DFT results

When Zn3AuPdNi (space group No. 139) ((110) in-plane biaxial strain of +1.5%) is calculated with PBEsol, the cell volume per atom is 13.7 Å³ per atom.

When Al2Ga3P4Sb (space group No. 160) ((11-20) in-plane biaxial strain of -2.25%) is calculated with LAK, the cell volume per atom is 21.9 Å³ per atom.

When Cs6OSe2 (space group No. 164) (pressure: 1 GPa) is calculated with PBEsol, the cell volume per atom is 35.1 Å³ per atom.

We ran PET-OMat-S (machine-learned potential) on HfFeAuSi2 (space group I-4m2) and found that its cell volume per atom is 15.3 Å³ per atom.

We ran vdW-DF2 on orthorhombic GeS and found that its cell volume per atom is 25.5 Å³ per atom. As measured, it has a volume of 20.48 Å³/atom (diffraction).

We ran PBEsol+D3(BJ)-ATM on Ga4Au2Sc3 (space group No. 12) and found that its cell volume per atom is 17.1 Å³ per atom.

When YLa7O12 (space group No. 6) (pressure: 12 GPa) is calculated with r²SCAN, the cell volume per atom is 14.2 Å³ per atom.

We ran LDA on TaP (space group No. 63) ((001) in-plane biaxial strain of -1%) and found that its cell volume per atom is 14.4 Å³ per atom.

We ran HSE06 on LuAl2GaN4 (space group Cmmm) and found that its cell volume per atom is 10.0 Å³ per atom.

We ran rev-vdW-DF2 on N (space group No. 4) (pressure: 1 GPa) and found that its cell volume per atom is 17.6 Å³ per atom.

We ran PET-OMAD-S+D3(BJ) (machine-learned potential) on alpha-Zn3P2 (space group P42/nmc) (-2% biaxial strain in the (001) plane) and found that its cell volume per atom is 17.0 Å³ per atom. Experimentally, unstrained Zn3P2 (P42/nmc) has a volume of 18.59 Å³/atom (diffraction).

When SrPbCu2As2 (space group P-3m1) is calculated with PBEsol, the cell volume per atom is 21.2 Å³ per atom.

When MgSnSeTe (space group P3m1) is calculated with r²SCAN+rVV10, the cell volume per atom is 31.6 Å³ per atom.

We ran PET-OMat-S (machine-learned potential) on Fe3Cr5Mn3Si5 (space group No. 160) and found that its cell volume per atom is 11.4 Å³ per atom.

We ran PBEsol on CuSbS (space group No. 31) and found that its cell volume per atom is 19.0 Å³ per atom.

We ran rigid-ion Morse (force field) on Mg4SiGeO8 (space group No. 216) ((001) in-plane biaxial strain of +1.5%) and found that its cell volume per atom is 10.2 Å³ per atom.

When CH3PbNO (space group No. 62) is calculated with r²SCAN+D3(BJ), the cell volume per atom is 14.0 Å³ per atom.

When Sm2Ir3PdSi4 (space group P-4m2) is calculated with PBEsol, the cell volume per atom is 16.9 Å³ per atom.

When Al6CuCoPt4 (space group No. 139) ((001) in-plane biaxial strain of -1%) is calculated with PBEsol, the cell volume per atom is 13.5 Å³ per atom.

We ran PBEsol on Pt7Mo6 (space group No. 166) and found that its cell volume per atom is 15.5 Å³ per atom.

When AuYBa2O6 (space group No. 123) (P4/mmm ordering, 33% unlike pairs) is calculated with PBEsol, the cell volume per atom is 15.1 Å³ per atom.

When CaGa2Se2Te2 (space group Cccm) (+2.4% biaxial strain in the (001) plane) is calculated with PBEsol, the cell volume per atom is 28.5 Å³ per atom.

When Cd3Pb2SeTe4 (space group No. 71) is calculated with PBEsol, the cell volume per atom is 28.6 Å³ per atom.

When Ir5Pt3Ni2 (space group Cm) (Cm order with 55% unlike pairs) is calculated with r²SCAN, the cell volume per atom is 13.9 Å³ per atom.

We ran r²SCAN on Ag5F4I (space group No. 87) ((001) in-plane biaxial strain of +2.25%) and found that its cell volume per atom is 17.7 Å³ per atom.

When AuFe4Ti5 (space group No. 123) is calculated with AM05, the cell volume per atom is 13.2 Å³ per atom.

When AgI3 (space group R-3m) is calculated with MS0, the cell volume per atom is 39.7 Å³ per atom.

When Hg3Zn3Se4Te2 (space group P3m1) is calculated with PET-OMAD-S (machine-learned potential), the cell volume per atom is 27.4 Å³ per atom.

We ran PBEsol on VCr2CdO6 (space group No. 146) (+3% uniaxial strain parallel to [11-20]) and found that its cell volume per atom is 10.3 Å³ per atom.

When HfNb3O8 (space group No. 47) is calculated with PET-OMAD-S (machine-learned potential), the cell volume per atom is 11.9 Å³ per atom.

When W7Ta (space group No. 65) is calculated with EAM (force field), the cell volume per atom is 16.1 Å³ per atom.

When BiSnTe3 (space group No. 11) is calculated with r²SCAN, the cell volume per atom is 35.6 Å³ per atom.